Crystal & Symmetry & measured & Functional & Result \\
\hline
LiInGeF$_6$ & P312, no. 149 & - & PBEsol & energy of formation -2.4 eV per atom \\
V$_2$AuCu & P4mm, no. 99 & - & RPA@r2SCAN & energy of formation 0.0 eV per atom \\
KInRuH$_6$ & P312, no. 149 & - & r2SCAN & elastic constant C33 49.05 GPa; elastic constant C44 5.50 GPa; Poisson's ratio (Hill average) 0.335 \\
strontium metatantalate & C2/m, no. 12 & SrTa2O6 (Pnma): volume 13.12 Å³/atom (diffraction) & PBEsol & volume 15 Å³ per atom \\